Computed values

We ran BLYP on RbTi2(PO4)3 (R-3c) and found that its calculated direct gap Eg^dir is 2.58 eV.

When cubic zinc(II) selenide (with r2SCAN cell and atomic positions) is calculated with evGW0, the calculated direct gap Eg^dir is 2.93 eV. Measurements on it find a band gap of 2.8 eV (bulk).

We ran HSEsol on half-Heusler GdPdBi and found that its calculated direct gap Eg^dir is 0.60 eV. In the lab, GdPdBi (F-43m) shows a band gap of 0.07 eV (polycrystal, thermal activation of resistivity above room temperature).

When Mn3Al2Si3O12 (Ia-3d) is calculated with HSEsol, the calculated direct gap Eg^dir is 5.41 eV.

We ran r2SCANh on alpha-trizinc diphosphide (P4_2/nmc) (with r2SCAN cell and atomic positions) and found that its calculated direct gap Eg^dir is 1.22 eV. When it is measured, the band gap is 1.5 eV.

When K2CuGa3Se6 (C2/c) (at the r2SCAN+rVV10 geometry) is calculated with DD-RSH-CAM with spin-orbit coupling, the calculated direct gap Eg^dir is 3.14 eV.

We ran HSE06 on hexagonal InGaO3 (with r2SCAN cell and atomic positions) and found that its calculated direct gap Eg^dir is 3.51 eV. Measurements on InGaO3 (β-Ga2O3 type, C2/m) find a band gap of 3.3 eV (approximate).

When Zn2MoO4(TeO3) (P2_1) (with r2SCAN cell and atomic positions) is calculated with PBE0, the calculated direct gap Eg^dir is 5.55 eV.

We ran G₀W₀@HSE06 on vacancy-ordered double perovskite cesium hexaiodostannate(IV) (at the r2SCAN+rVV10 geometry) and found that its calculated direct gap Eg^dir is 1.77 eV.

We ran LAK on thallous sulfide (R3) (at the r2SCAN+rVV10 geometry) and found that its calculated direct gap Eg^dir is 1.55 eV. In experiments on it, the band gap is 1.12 eV (anti-CdI2-type superstructure, optical absorption).

When P-phase sodium niobium oxide is calculated with revPBE+D3, the calculated direct gap Eg^dir is 2.54 eV. Experiment gives NaNbO3 (Pbcm) a smallest direct gap of 4.45 eV (295 K, spectroscopic ellipsometry).

When catangasite (P321) is calculated with BEEF-vdW, the calculated direct gap Eg^dir is 4.10 eV.

When Cs2HgSe2 (Pbam) is calculated with r2SCAN+rVV10, corrected for spin-orbit coupling, the calculated direct gap Eg^dir is 2.26 eV. Measurements on it find an optical gap of 2.9 eV (powder, diffuse reflectance onset).

When stibnite Sb2S3 (Pnma) is calculated with HSEsol, the calculated direct gap Eg^dir is 1.90 eV. In experiments on it, the smallest direct gap is 1.72 eV (single crystal, direct, optical absorption).

We ran DD-RSH-CAM with spin-orbit coupling on monoclinic Cu2GeS3 (Cc) (on the r2SCAN structure) and found that its calculated direct gap Eg^dir is 1.49 eV. When Cu2GeS3 (Cc) is measured, the band gap is 1.59 eV (exciton photoluminescence).

When Ca3Cr2Si3O12 garnet is calculated with B3LYP, the calculated direct gap Eg^dir is 5.43 eV.

When Zn3P2S8 (P-4n2) (on the r2SCAN structure) is calculated with G₀W₀@r2SCAN, the calculated direct gap Eg^dir is 4.12 eV. In the lab, it shows a band gap of 3.12 eV (optical).

When perovskite barium tin oxide (with r2SCAN cell and atomic positions) is calculated with LC-ωPBE, the calculated direct gap Eg^dir is 8.46 eV. Experiment gives BaSnO3 (Pm-3m) a smallest direct gap of 3.5 eV (cubic perovskite, approximate).

We ran evGW0 on cubic perovskite cesium trichlorostannate (at the r2SCAN+rVV10 geometry) and found that its calculated direct gap Eg^dir is 1.99 eV. In experiments on it, the band gap is 2.83 eV (cubic perovskite, powder, 300 K, UV-visible diffuse reflectance).

We ran PBEsol-1/2 on CaFe2O4-type strontium indium oxide (with r2SCAN cell and atomic positions) and found that its calculated direct gap Eg^dir is 3.97 eV. In experiments on it, the band gap is 3.6 eV (tunnel structure).

When dimorphite (tetraarsenic trisulfide) is calculated with HSE06+D3, the calculated direct gap Eg^dir is 2.52 eV.

We ran PBE0 on chalcopyrite MgSiP2 (I-42d) (on the r2SCAN structure) and found that its calculated direct gap Eg^dir is 2.67 eV. In experiments on it, the band gap is 2.34 eV (chalcopyrite, UV-vis-NIR transmittance).

We ran RPBE on chalcopyrite copper aluminum telluride and found that its calculated direct gap Eg^dir is 0.96 eV. In the lab, CuAlTe2 (I-42d) shows a band gap of 2.06 eV (chalcopyrite, 300 K).

We ran HSE06+D3 on CsErZnSe3 (Cmcm) (remark: 4f levels left out) and found that its calculated direct gap Eg^dir is 3.09 eV. Experimentally, it has an optical gap of 2.56 eV (for the face normal to the 10.9 Å axis, at an unstated temperature, by optical absorption, on a single crystal).